Computed values

tetragonal PdPt$_2$Ni$_2$Ru in P4/mmm, +1% equibiaxial strain in (001)
functional: GGA-PBEsol
volume: 13.3 Å³/atom

monoclinic FeCaOSe in P2$_1$
functional: GAM
largest spin moment on one atom: 3.364 μB
experimental value: FeCaOSe (Cmc21): ordered moment = 3.52 μB (for Fe, 5 K, powder neutron diffraction)

monoclinic Pd$_4$Zr$_2$HfAs$_4$ in Pm
functional: PBEsol+DMFT
largest lasting moment of a d shell in the paramagnet: 0.014 μB
largest instantaneous moment of a d shell: 0.773 μB
mass enhancement of the quasiparticles: 1.012

monoclinic ZrHfMg$_2$N$_4$ in P2/m, +2% equibiaxial strain in (001)
functional: GGA-PBEsol
hole mass (harmonic mean over directions): 0.469 m_e
energy relative to the unstrained cell: 12.10 meV/atom
mean in-plane stress, positive in tension: 8.341 GPa

NbWGe2Si2 in C2/m, at 2.5 GPa
functional: PET-OMAD-S (machine-learned potential)
volume: 14.4 Å³/atom

Cu2HgPbS2Te2 in Fmm2
functional: PET-OMAD-S (machine-learned potential)
remark: without LO-TO splitting
highest zone-center phonon frequency: 287 cm-1

O2BrF in Cc
functional: PBEsol+D3
hole mass (harmonic mean over directions): 1.315 m_e

trigonal Hf$_7$TaN$_4$ in P3m1
functional: GGA-PBEsol
formation energy: -1.29 eV/atom

rhombohedral SnIn$_2$ZnO$_6$ in R3
functional: mBJ
onset of strong absorption (10 per μm): 4.610 eV
reflectance at 589 nm: 8.788 %
refractive index at 589 nm: 1.843
extinction coefficient at 589 nm: 0.000
refractive index at 193 nm: 2.018
extinction coefficient at 193 nm: 0.405

triclinic Al$_2$InB$_2$As$_5$ in P1, P1 atomic arrangement with 63% mixed pairs
functional: GGA-PBEsol
mean electron effective mass: 0.37 m_e

monoclinic Pb$_5$S$_2$Se$_2$Te in C2/m, uniaxial strain ∥ [010]: -0.75%
functional: PET-OMAD-S (machine-learned potential)
volume: 28.2 Å³/atom

AuCuZn4 in C2/m
functional: HSE06 hybrid DFT
density of states within about 0.2 eV of the Fermi level: 0.176 states/eV per atom